Computed values

PrYO2 (R-3m) was studied in hybrid DFT (HSE06), where its volume equals 19.9 Å³ per atom.

InGa4As4P (Imm2) was studied in PET-MAD-S 1.6 (machine-learned potential), where its formation energy equals -0.42 eV per atom.

Mg3CdIn2Bi2 (Fmmm) was studied in optB88-vdW (remark: doubtful: it includes the strain energy of another functional's geometry), where its energy of mixing from Mg2InBi and Cd2InBi in the P4/mmm structure equals -6.141 meV/atom.

Within DFT (PBEsol), scandium tin telluride (Sc3SnTe2) (Immm) is found to have a bulk modulus of 68 GPa.

Within r2SCAN+D3(BJ), Mo1 S2 Se1 Te1 Zr1 (P1) is found to have a mean distance from Zr to its 6 nearest neighbours of 2.650 Å.

strontium calcium bromide (SrCaBr4) (Cmmm) was studied in evGW@r2SCAN, where its calculated band gap equals 8.12 eV.

Within hybrid DFT (HSE06), As7 In8 Sb1 (P-4m2) is found to have a calculated smallest direct gap of 0.278 eV.

Within DFT (PBEsol), Co9Ni2Ir intermetallic (P-62m) is found to have an energy of mixing from Co3Ni and Co3Ir in the P-6m2 structure of -17.39 meV/atom, a Poisson's ratio (Hill average) of 0.298, a longitudinal speed of sound in a polycrystal of 6.101 km/s, a transverse speed of sound in a polycrystal of 3.271 km/s and an elastic Debye temperature of 492.5 K.

Within DFT (r2SCAN), MgLaNi4 intermetallic (F-43m) is found to have a lattice constant a of 7.076 Å, a density of 7.462 g/cm³ and a mean distance to the nearest neighbour of 2.620 Å. Experimentally, MgLaNi4 (F-43m) has a = 7.179 Å (MgCu4Sn type).

Within DFT (r2SCAN), K3Mg2F7 (I4/mmm) is found to have a calculated band gap of 7.68 eV.

wurtzite boron monophosphide (P63mc) (ε_biax = +1.5% in the (10-10) plane) was studied in DFT (r2SCAN), where its calculated smallest direct gap equals 2.837 eV. Experimentally, BP (F-43m) has a smallest direct gap of 4.25 eV (film, photo- and electroreflectance).

Within DFT (LDA), silver zinc chloride (AgZnCl3) (Cmc21) is found to have a volume of 21.0 Å³ per atom.

Within DFT (r2SCAN), SiGe (P-3m1) (-1.5% biaxial strain in the (0001) plane) is found to have a volume of 20.8 Å³ per atom.

Within r2SCAN+rVV10, Mg3 Mn3 Se4 Te2 (P3m1) (remark: not the ground state) is found to have a hole mass (harmonic mean over directions) of 0.362 m_e and a largest spin moment on one atom of 4.529 μB.

Within MGGAC, Ga2Te5 (I4/m) (-1.2% biaxial strain in the (001) plane) is found to have a calculated smallest direct gap of 1.717 eV. Experimentally, Ga2Te5 (I4/m) has a smallest direct gap of 1.36 eV (film, optical absorption corrected for scattering).

Within DFT (PBEsol), strontium magnesium cobalt silicide (SrMgCo2Si2) (P-3m1) is found to have a transverse speed of sound in a polycrystal of 3.509 km/s and an elastic Debye temperature of 451.4 K.